formula & symmetry & case & method & remark & highest-frequency Γ mode without LO–TO splitting [cm^-1] & measured \\
\hline
PtS₄Zr & No. 10 & - & PET-MAD-S 1.6+D3(BJ) (machine-learned potential) & without LO-TO splitting & 338 & - \\
delta′-LiAl3 & Pm-3m & +1.5% uniaxial strain along [111] & PBE+D3 & without LO-TO splitting & 370 & - \\
Ga₃InSe₄ & No. 156 & - & PET-OMat-S+D3(BJ) (machine-learned potential) & without LO-TO splitting & 293 & - \\
Y3Sc2AlN6 & P2/m & - & PET-OMat-S (machine-learned potential) & without LO-TO splitting & 640 & - \\
Heusler YAu2In & Fm-3m & - & GGA-PBE & without LO-TO splitting & 139 & - \\
wurtzite zinc selenide & No. 186 & - & GGA-PBE & without LO-TO splitting & 202 & ZnSe (zincblende, F-43m): highest zone-centre phonon = 207 cm⁻¹ (Raman scattering) \\
LaAuCdCu & F-43m & - & SevenNet-l3i5 (machine-learned potential) & without LO-TO splitting & 114 & - \\
Al₂Au₃GaS₆ & No. 8 & - & PET-OMat-S (machine-learned potential) & without LO-TO splitting & 399 & - \\
BiSbSe₃ & No. 160 & - & SevenNet-l3i5+D3(BJ) (machine-learned potential) & without LO-TO splitting & 189 & - \\
anhydrite (calcium sulfate) & - & - & GGA-PBEsol & without LO-TO splitting & 1102 & highest zone-centre phonon = 1160 cm⁻¹ (Raman) \\
zinc germanium nitride & No. 160 & - & PET-MAD-S 1.6+D3(BJ) (machine-learned potential) & without LO-TO splitting & 809 & ZnGeN2 (Pna21): highest zone-centre phonon = 785.9 cm⁻¹ (single crystal, polarized micro-Raman) \\
SrMgS2 & R-3m & - & GGA-PBE & doubtful; without LO-TO splitting & 349 & - \\